Calculated properties

| crystal | space group | method | static dielectric constant | experiment |
|---|---|---|---|---|
| Dy2BaS4 | I41/amd | hybrid DFT (HSE06) | 16 | - |
| scheelite-type SrMoO4 | I41/a | r2SCANh | 9 | static permittivity 9.49 (ceramic, microwave frequency) |
| LaCr3(BO3)4 | R32 | r2SCAN+U, with HSE06's ε∞ | 13 | - |
| La2Zr2O7 | Fd-3m | hybrid DFT (HSE06) | 30 | static permittivity 25 (ceramic) |
| ordered Ga0.5Al0.5Sb | R3m | HSE06+D3 | 12 | - |
| cubic Sn2K2O3 | - | HSEsol | 9 | - |
| orthorhombic VCrO4 | - | r2SCAN, with HSE06's ε∞ | 9 | - |
| Sr2Mn2Sb2O | P63/mmc | r2SCAN+rVV10, with HSE06's ε∞ | 15 | - |
| CaNa2P4O12 | P4/nbm | PBE0 | 7 | - |
| Mn3Mg8O11 | R-3m | r2SCAN+U, with HSE06's ε∞ | 12 | - |
| wolframite-type MoMnO4 | P2/c | r2SCAN+U+rVV10, with HSE06's ε∞ | 17 | MoMnO4 (C2/m): static permittivity 9.32 (polycrystal, 97% dense, microwave dielectric measurement) |
| BaGe2 | Pnma | DFT (r2SCAN) | 19 | - |
| Nb2ThCaO8 | C2 | hybrid DFT (HSE06) | 22 | - |
| SnMnTl2Te4 | I-42m | r2SCAN, with PBEsol+U's ε∞ | 37 | - |
| ZnBaO2 | P3121 | DFT (r2SCAN) | 14 | - |
| PbCuAsO4 | P-1 | r2SCANh | 12 | - |
| PdMnO4 | P21/c | r2SCAN, with PBEsol+U's ε∞ | 30 | - |
| MgNa2GeO4 | Pc | DFT (r2SCAN) | 5 | - |
| CuPt-ordered In0.5Ga0.5P | - | HSE06+D3 | 11 | - |
| Pb2TeBr2 | P-3m1 | HSEsol | 42 | - |
| Zn2CoV2O8 | Cmce | r2SCAN+U, with HSE06's ε∞ | 12 | - |
| BiLuSrBaO6 | Pc | DFT (r2SCAN) | 20 | - |
| La2Be2O5 | C2/c | r2SCANh | 35 | static permittivity 25 |
| CdCu2SiTe2S2 | C2 | hybrid DFT (HSE06) | 10 | - |
| Fe5P4O16 | P-1 | r2SCAN+U, with HSE06's ε∞ | 9 | - |
| AlCdSbTe | Pca21 | r2SCANh | 11 | - |
| ordered In0.5Al0.5N | Pna21 | DFT (r2SCAN) | 10 | - |
| CuCaSrO3 | Imm2 | r2SCAN+U, with HSE06's ε∞ | 15 | - |
| Zn2AsO5H | Pnnm | r2SCANh | 8 | - |
| SrCa2P2O8 | R-3 | hybrid DFT (HSE06) | 15 | - |
| ordered CuIn0.5Ga0.5S2 | I-42m | r2SCANh | 10 | - |
| Cu2MoO5 | C2/m | r2SCAN, with HSE06's ε∞ | 9 | - |